Simulation summary

Calculations on a 2D sheet of alpha-GeSe (3 ML) with HSE06@PBE yield an electron affinity χ of 3.43 eV. Measurements on GeSe (Pnma) find an electron affinity of 4.27 eV (ionisation energy less the band gap).

Calculations on monoclinic SnCoNa2O4 [C2/m] with GGA-PBE (remark: doubtful) yield a harmonic mean of the directional hole effective masses of 5.339 m0.

With GGA-PBEsol, we obtain for cubic RuFe [Fd-3m] (remark: not the ground state) a calculated band gap of 0.00 eV.

Calculations on monoclinic Al4Cu3(100) surface [C2/m] (d_slab = 8.8 Å) with GGA-PBE yield a surface energy σ of 1.02 J/m2.

Calculations on monoclinic PdPtTe4(010) surface [C2/m] (d_slab = 8.1 Å) with LDA yield a WF of 5.01 eV.

With PBE+D3(BJ), we obtain for Cl_{Se} (site 4 of 4) in trigonal WNbSe4 [P-3m1] (1 in every 24 substituted) a cell parameter a of 3.338 angstrom, a unit-cell edge length c of 25.32 angstrom, an average nearest-neighbor distance at the 3-coordinate dopant site of 2.515 angstrom and a ΔV/V (per-atom volumes) of -0.433 %.

With LDA, we obtain for a 2D sheet of rhombohedral Sb2SSeTe [R3m] (2 ML) (remark: doubtful) an E_vac − E_VBM of 5.10 eV.

Calculations on the (100) surface of Mo2CSi [Pmn21] (7.5 Å film) with GGA-PBEsol yield a surface energy σ of 2.91 J/m2.

Calculations on monoclinic SnCu2Ag [P21/m] with r²SCAN yield an electronic DOS in a window of about ±0.4 eV centered on the Fermi energy of 0.233 states/eV per atom.

Calculations on the (001) surface of PtSn4 [Ccce] (9.6 Å film) with GGA-PBEsol yield a WF of 4.39 eV. In the lab, PtSn4 (orthorhombic PtSn4, Ccce) shows a work function of 4.7 eV (film, (010) face, photoemission secondary electron cut-off).

With GGA-PBEsol, we obtain for monoclinic Si2COS [Cc] a ΔEf of -0.87 eV atom⁻¹.

Calculations on a 2D sheet of monoclinic Bi5SbTe9 [Cm] (2 ML) with r2SCAN+D4 (remark: doubtful) yield an electron affinity χ of 4.34 eV.

Calculations on Zr3WRu2Si3 [Amm2] with PET-OMAD-S (machine-learned potential) yield an isotropic shear modulus μ (Hill approximation) of 98.23 GPa, a Young's modulus (Voigt–Reuss–Hill average) of 250.4 GPa and a Hill-averaged Poisson ratio of 0.275.

With PBE+D3, we obtain for β-InSe [P63/mmc] a calculated min. direct gap of 0.418 eV. In the lab, it shows a band gap of 1.27 eV (300 K, optical absorption).

With LDA, we obtain for monoclinic ZnSiO3(100) surface [C2/m] (d_slab = 11.8 Å) an E_vac − E_VBM of 6.76 eV.

Calculations on Sb substituting for Sn in L12 LaSn3 [Pm-3m] (1 in 24) with AM05 yield an electronic DOS in a window of about ±0.4 eV centered on the Fermi energy of 0.572 states/eV per atom.

With GGA-PBEsol, we obtain for rhombohedral SnInPBr [R3m] an electronic DOS in a window of about ±0.4 eV centered on the Fermi energy of 0.376 states/eV per atom.

Calculations on YSc4N5 [Immm] with GGA-PBE yield a cell parameter a of 3.248 angstrom, a b lattice parameter of 4.616 angstrom, a unit-cell edge length c of 16.27 angstrom, a calculated density of 4.612 g/cm^3, an average nearest-neighbour interatomic distance of 2.260 angstrom and a minimum atomic pair distance r_min of 2.242 angstrom.

With PET-MAD-S 1.6 (machine-learned potential), we obtain for trigonal BeGeAs2(11-20) surface [P3m1] (d_slab = 9.5 Å) a surface energy σ of 0.74 J/m2.

With GGA-PBE, we obtain for trigonal SnMgN2(11-20) surface [P3m1] (d_slab = 3.5 Å) an average nearest-neighbour interatomic distance of 1.969 angstrom, a film thickness (nucleus to nucleus) of 1.839 angstrom and a minimum atomic pair distance r_min of 1.956 angstrom.

With PBE+D3(BJ), we obtain for a 2D sheet of m-GaTe (2 ML) a calculated min. direct gap of 0.989 eV. Measurements on GaTe (C2/m) find a band gap of 1.67 eV (nanostructure, 4 layers, room-temperature photoluminescence peak).

With GGA-PBEsol, we obtain for monoclinic MoBaAs2O8 [C2/m] a largest atomic spin magnetic moment of 1.545 Bohr magnetons.

With GGA-PBE, we obtain for a 2D sheet of monoclinic SnTiSSe3 [Pm] (2 ML) a WF of 5.70 eV.

Calculations on LaRh3B2 [P6/mmm] with SCAN yield an electronic DOS in a window of about ±0.4 eV centered on the Fermi energy of 0.401 states/eV per atom.